Computed values

Formula  Symmetry  Case  experimental value  Functional  Remark  Result
Ba2Au2SnAs  P-6m2  neutral vacancy on the barium sublattice (VBa), vs. pure elements, 24 atoms/cell  -  SevenNet-l3i5 (machine-learned potential)  -  ΔE_f 2.98 eV
ordered MoS1.5Se0.5  R3m  iodine dopant on a selenium site (ISe) (site 1 of 2), 1 of 6 replaced  -  optB86b-vdW  doubtful  net spin magnetic moment per cell 0.289 μB; maximum atom-resolved spin moment 0.048 μB
KPbBr3  Cmcm  -  -  EV93  -  m_e* 0.55 m_e
YScCu  P4/nmm  -  -  r2SCAN+SOC  doubtful: it includes the strain energy of another functional's geometry  ΔE_f -0.18 eV/atom
post-perovskite MgGeO3  Cmcm  niobium dopant on a magnesium site (NbMg), 1 of 6 replaced  undoped MgGeO3 (Pbca): optical gap 5.68 eV (polycrystal, 295 K, diffuse reflectance)  HSE06  doubtful: the moment doesn't fit the electron count, so bands are partly filled on this k-mesh  theoretical widest DOS gap near the Fermi level E_F 3.214 eV; theoretical energy separation between the highest filled and lowest empty states 0.000 eV; net spin magnetic moment per cell 1.499 μB; maximum atom-resolved spin moment 1.427 μB
PtAu4Ag  Cmc2_1  -  -  r2SCAN  -  electronic density of states near the Fermi level (within about 0.4 eV) 0.332 states/eV per atom
Nb2Cr3Co  R-3m  neutral vacancy on the niobium sublattice (VNb), vs. pure elements, 24 atoms/cell  -  r2SCAN  -  ΔE_f 3.62 eV
BaAs2P(001)  C2/m  9.0 Å slab  -  HSE06  -  mean NN distance 2.567 angstrom; extent of the slab's atomic coordinates along the surface normal 7.998 angstrom; minimum interatomic distance 2.272 angstrom